1. kesterite copper zinc germanium sulfide (#82), biaxially strained by +1.5% in the (110) plane: DFT (r2SCAN) calculated E$_g$ (direct) 0.932 eV [lab value: unstrained Cu2ZnGeS4 (I-4): band gap 2.25 eV (single crystal, spectroscopic ellipsometry at room temperature)]
2. rhombohedral potassium niobate (#160), biaxially strained by -0.5% in the (10-10) plane: hybrid DFT (HSE06) calculated E$_g$ (direct) 4.532 eV
3. Ba2ZnSn (Fm-3m): HSE12+SOC calculated E$_g$ (direct) 0.411 eV
4. monoclinic Mg$_6$S$_5$Se (#12): HISS calculated E$_g$ (direct) 4.196 eV
5. trigonal Mg$_3$S$_4$Te$_2$Zn$_3$ (#156): WC (remark: doubtful: the gap is so narrow that the bands may be crossed or inverted) calculated E$_g$ (direct) 0.093 eV
6. fergusonite LaNbO4 (C2/c): hybrid DFT (HSE06) calculated E$_g$ (direct) 5.433 eV [lab value: band gap 4.35 eV (monoclinic fergusonite, powder, UV-vis diffuse reflectance)]
7. tetragonal Al$_2$AsIn$_2$Sb$_3$ (#115): HSEsol calculated E$_g$ (direct) 1.024 eV
8. tetragonal magnesium zinc oxide MgZnO$_2$ (#141): hybrid DFT (HSE06) calculated E$_g$ (direct) 4.840 eV [lab value: MgZnO2 (alloy, P63mc): band gap 4.5 eV (film)]
9. Rb2TiBr4Cl2 (I4/mmm): hybrid DFT (HSE06) calculated E$_g$ (direct) 2.571 eV
10. tetragonal hafnium oxide: hybrid DFT (HSE06) calculated E$_g$ (direct) 6.409 eV [lab value: HfO2 (phase not stated): smallest direct gap 5.9 eV]
11. tetragonal Ag$_2$CdGeS$_4$ (#82), biaxially strained by +1.5% in the (001) plane: DD-RSH-CAM calculated E$_g$ (direct) 2.454 eV [lab value: unstrained Ag2CdGeS4 (Pna21): band gap 2.32 eV (UV/vis/NIR diffuse reflectance)]
12. trigonal calcium copper telluride CaCu$_2$Te$_2$ (#164): DD-r2SCANH calculated E$_g$ (direct) 2.063 eV